DFT results

HSE06@PBE run on rhombohedral NaInF4 (sodium indium fluoride) (R-3m), (11-20) surface plane, t_film = 7.8 Å finished: ionization potential = 9.88 eV
MACE-MPA-0+D3(BJ) (machine-learned potential) run on 1T-SnSe2, freestanding sheet, 3 ML finished: cleaving energy = 0.39 J/m²
PBEsol run on tetragonal Fe-Rh-Co compound Fe2RhCo (P4/mmm), (110) surface plane, t_film = 4.1 Å finished: surface energy σ = 2.34 J/m²
LDA run on cubic NiS (nickel sulfide) (Fm-3m), (110) surface plane, t_film = 13.2 Å finished: electronic density of states near the Fermi level (within about 0.2 eV) = 0.804 states/eV per atom
PBEsol run on tetragonal BaClBr (P4/nmm), (100) surface plane, t_film = 12.3 Å finished: CBM depth below vacuum = 2.92 eV
PBEsol run on monoclinic Sn5PbC2Ge4 (C2) finished: mean atomic volume = 24.3 Å³ per atom
r²SCAN run on orthorhombic ordered Sn0.25Si0.25Ge0.5 (Pmn21), (100) surface plane, H-passivated thin film, t = 10.3 Å finished: calculated minimum direct band gap = 1.201 eV
PBEsol run on rhombohedral Zn2HfZrO6 (zinc hafnium zirconium oxide) (R3) finished: calculated density = 7.158 g/cm³, average nearest-neighbor distance = 2.007 Å, average distance d_avg from Zr to the 6 nearest atoms = 2.102 Å, average distance d_avg from Hf to the 6 nearest atoms = 2.079 Å
PBE run on rhombohedral ordered MnTe0.5Se0.5 (R-3m) finished: calculated largest eigenvalue gap in the neighborhood of the Fermi level = 0.428 eV, calculated occupied-unoccupied gap = 0.428 eV [experiment: MnTe0.5Se0.5 (alloy, P63mc): band gap 2.7 eV (film, UV-visible optical transmission)]
PBE run on trigonal CaMg2Sb2 (calcium magnesium antimonide) (P-3m1), (0001) surface plane, t_film = 7.5 Å finished: ionization potential = 3.74 eV
r²SCAN run on anti-CdI2-type Ag2F, (11-20) surface plane, t_film = 7.4 Å finished: electronic density of states near the Fermi level (within about 0.2 eV) = 0.135 states/eV per atom
AM05 run on trigonal GaAl5N6 (gallium aluminum nitride) (P31m), C(N) defect (site 2 of 3), C doping level: 5.56% finished: net spin magnetic moment per cell = 1 μB, largest atomic spin magnetic moment = 0.498 μB
SevenNet-l3i5 (machine-learned potential) run on monoclinic ordered Sb2S1.5Te1.5 (C2/m) finished: mean atomic volume = 30.8 Å³ per atom
LDA run on bcc Mo, (110) surface plane, t_film = 20.1 Å (remark: doubtful: it includes the strain energy of another functional's geometry) finished: surface energy σ = 3.37 J/m² [experiment: Mo (bcc, Im-3m): mean surface energy 2.2 J/m²]
PET-MAD-S 1.6+D3(BJ) (machine-learned potential) run on Ge3Si3N8 (C2) finished: ΔH_f = -0.74 eV/atom
PBEsol run on monoclinic Na3In2CoO6 (sodium indium cobalt oxide) (C2/m), (010) surface plane, t_film = 14.1 Å finished: surface energy σ = 1.30 J/m²
PBE run on SnGe4Si7 (P1), neutral Sn-on-Si antisite (site 1 of 7), 24-atom cell, from the pure elements finished: E_form = 0.49 eV
HSE06+D3(BJ)-ATM run on LaAgOS (P4/nmm) finished: calculated bandgap energy = 2.36 eV
LDA (VWN) run on Hf3C2N (I4/mmm), (001) surface, 20.6 Å film finished: electronic density of states near the Fermi level (within about 0.2 eV) = 0.184 states/eV per atom
PBE+D3(BJ) run on Pt3Se4Te2 (P3m1) finished: electronic density of states near the Fermi level (within about 0.4 eV) = 0.299 states/eV per atom
r2SCAN+rVV10 run on B1 VC finished: electronic density of states near the Fermi level (within about 0.4 eV) = 0.546 states/eV per atom
PBE run on zinc-blende AlAs (F-43m), neutral Al-on-As antisite, 54-atom cell finished: average nearest-neighbor outward relaxation at the defect site = 0.085 Å, largest displacement magnitude among host-lattice atoms = 0.085 Å
MS2 run on ZrSeTe (P3m1) finished: calculated bandgap energy = 0.00 eV
PBEsol run on orthorhombic V-W compound VW (Cmmm), (010) surface plane, t_film = 11.0 Å finished: average nearest-neighbor distance = 2.613 Å, slab thickness between the outermost nuclei = 8.736 Å, minimum interatomic distance = 2.592 Å